First-principles data

galena (lead monosulfide) in Fm3̄m, pressure: 1.5 GPa | rSCAN (remark: without LO-TO splitting) | ω_max(Γ) 84 1/cm; vs measured: PbS (Fm-3m) at ambient pressure: highest zone-centre phonon 65 cm⁻¹ (at 300 K)
PtSn₂ZrSe₈ in C2/m | PET-OMAD-S (machine-learned potential) (remark: without LO-TO splitting) | ω_max(Γ) 231 1/cm